Simulation summary

delafossite InCuO2 (R-3m), under uniaxial strain of -1% in the [1-100] direction by SevenNet-l3i5+D3(BJ) (machine-learned potential) (remark: without LO-TO splitting) → highest zone-center phonon frequency 637 cm⁻¹ [experimental value: unstrained InCuO2 (3-layer polytype, R-3m): highest zone-centre phonon = 678 cm⁻¹ (powder, Raman)]
CsAg2P (I41/amd) by DFT-r2SCAN → density 4.296 g/cm³, mean distance to the nearest neighbour 2.695 Å, lattice constant a 8.488 Å, lattice constant c 8.147 Å, mean distance from the Ag site to its 2 nearest neighbours 2.354 Å
tetragonal Au2Ag5 (I4/mmm), (100)-plane biaxial strain: -1% by DFT-r2SCAN → computed band gap 0.0 eV
orthorhombic AuNi2ZrHf (Cmmm), (001)-plane biaxial strain: +1% by DFT-PBEsol (remark: doubtful) → density of states within about 0.2 eV of the Fermi level 0.585 states/eV per atom
orthorhombic Al6Ag2NiMo (Amm2), uniaxial [100] strain of -3%, laterally clamped by PBEsol+DMFT → computed band gap 0.0 eV
tetragonal BiZnPd5 (P4/mmm), (001)-plane biaxial strain: +3% by r2SCAN+rVV10 (remark: doubtful) → density of states within about 0.2 eV of the Fermi level 0.547 states/eV per atom
Ir2Sn (Pnma) by DFT-HSE06 → density of states within about 0.4 eV of the Fermi level 0.340 states/eV per atom
orthorhombic ordered LaPtSi0.5Ge1.5 (Amm2), under uniaxial strain of +3% in the [001] direction by PET-OMat-S (machine-learned potential) → energy relative to the unstrained cell 4.172 meV/atom, uniaxial stress, positive in tension 2.093 GPa
tetragonal MnCu2Cl4 (I-4) by DFT-HSE06 (remark: doubtful: two programs disagree under PBEsol) → computed band gap 3.1 eV
wolframite-type MoMnO4, (001)-plane biaxial strain: -1.5% by LC-ωPBE → computed band gap 6.4 eV
hexagonal Sn2InPd3 (P6/mmm) by r2SCAN-L → volume 21 Å³ per atom
orthorhombic ordered Hf0.5Ti0.5Te2 (Imma) by DFT (LDA) → density of states within about 0.4 eV of the Fermi level 0.431 states/eV per atom
rhombohedral Ni2Fe3Co2 (R3m) by SevenNet-l3i5 (machine-learned potential) → elastic constant C44 77.09 GPa, Poisson's ratio (Hill average) 0.336, longitudinal speed of sound in a polycrystal 6.848 km/s, transverse speed of sound in a polycrystal 3.403 km/s, elastic Debye temperature 508.9 K
tetragonal AlTaTi2 (P4/mmm) by DFT-PBEsol → volume 16 Å³ per atom
triclinic HgCdMg4S6 (P1) by DFT-HSE06 (remark: doubtful) → hole mass (harmonic mean over directions) 0.615 m_e
rhombohedral AuKC2N2 (R-3m) by DFT-r2SCAN (remark: doubtful: it relaxed to a cell whose proportions differ from the given one's by over 8%) → hole mass (harmonic mean over directions) 2.975 m_e
cubic BaAsO3 (Fm-3m) by MACE-MPA-0 (machine-learned potential) → volume 14 Å³ per atom
monoclinic BiAg2PO6 (C2/m) by M06-SX → computed band gap 2.1 eV
tetragonal NiIr2Ti (I-4m2) by SevenNet-0 (machine-learned potential) → lowest optical phonon at the zone centre (negative if imaginary) 113.0 cm⁻¹
triclinic C12H7NO3 (P-1) by MGGAC → computed band gap 2.4 eV
hexagonal Co3CeB2 (P6/mmm) by PET-OMat-S (machine-learned potential) → volume 11 Å³ per atom [experimental value: volume = 11.23 Å³/atom (diffraction)]
wurtz-stannite GaCd2AgS4, (001)-plane biaxial strain: -3% by DFT-r2SCAN → longest distance from S to its first shell of neighbours 2.553 Å, strain normal to the (001) plane 2.729 %
trigonal Hf3Se2Te4 (P-3m1) by r2SCAN+D3(BJ) → elastic constant C33 35.74 GPa, elastic constant C44 11.78 GPa, Poisson's ratio (Hill average) 0.204
tetragonal PdCo2Os4Mn (I4/mmm) by DFT-PBEsol → density 16.68 g/cm³, mean distance to the nearest neighbour 2.571 Å, lattice constant a 6.173 Å, lattice constant c 5.437 Å, mean distance from the Os site to its 8 nearest neighbours 2.571 Å